First-principles data

As measured, Fe0.5Ni0.5 (alloy, Fm-3m) has a saturation moment per atom of 1.69 μB (experimental value quoted from Swartzendruber et al.).
Task: estimate the PBE result for FeNi (No. 166).
Answer: net moment 1.63 μB/atom

Task: estimate the r2SCAN result for CsSnBrI2 perovskite (No. 123).
Answer: density 4.276 g/cm³, mean distance to the nearest neighbour 3.265 Å, lattice constant a 6.264 Å, lattice constant c 5.793 Å and mean distance from the Sn site to its 6 nearest neighbours 3.054 Å